According to HISS, PbMgC2O6 (R-3, #148) (at the lattice parameters of BaMgC2O6) has a calculated E_g^dir of 6.478 eV.
According to HISS, Pd2InF8 (C2/m, #12) has a volume per atom of 14 Å³/atom.
According to r2SCAN, K2Li2PtO4 (C2/m, #12) (uniaxial [001] strain of -0.5%) has a lowest optical-branch frequency at the BZ center (negative for an imaginary mode) of 91.39 1/cm.
At the LDA level, barium zincate (Cmcm, #63) shows a volume per atom of 15 Å³/atom. When BaZnO2 (P3121) is measured, the volume is 16.84 Å³/atom (diffraction).
According to r2SCAN+D4, Mg2SbAsO6 (Cmcm) has a volume per atom of 13 Å³/atom.
According to r2SCAN, Heusler MnCo2Sn (-3% isotropic strain within the (001) plane) has a theoretical density of 9.425 g/cm³, an average distance from each atom to its closest neighbor of 2.557 Å, a shortest Mn nearest-neighbour distance of 2.557 Å, a longest center-to-vertex distance in the Mn coordination polyhedron of 2.557 Å and a relative change in the (001) interplanar spacing of 3.576 %.
At the PBEsol level, cobalt digermanide (Cmce, #64) (+1.5% isotropic strain within the (001) plane) shows an average DOS within approximately ±0.4 eV of the Fermi level of 0.469 states/eV per atom, a ΔE vs. the undeformed cell of 5.205 meV atom⁻¹ and a mean in-plane stress σ_∥ (positive = tensile) of 3.890 GPa.
At the PBEsol level, Rb4GaBr5 (I4, #79) shows a hole effective mass (harmonic mean over directions) of 1.624 mₑ, an isotropic shear modulus μ (Hill approximation) of 6.61 GPa, a VRH-averaged elastic modulus E of 17.11 GPa, a single-crystal elastic constant C11 of 30.24 GPa and a single-crystal elastic constant C12 of 7.86 GPa.
According to r2SCAN, RbCN (Pmmn, #59) has a volume per atom of 26 Å³/atom.
At the r2SCAN level, AuZn5 (P-62m) shows a unit cell dimension a of 4.786 Å, a c of 4.386 Å, a theoretical density of 9.996 g/cm³ and an average distance from each atom to its closest neighbor of 2.707 Å.
According to r2SCAN+rVV10, MgCdCa2O4 (R3m, #160) (remark: doubtful: it includes the strain energy of another functional's geometry) has a ΔH_f of -2.5 eV per atom.
According to r2SCAN, CsLuS2 (R-3m) has a lowest optical-branch frequency at the BZ center (negative for an imaginary mode) of 51.39 1/cm.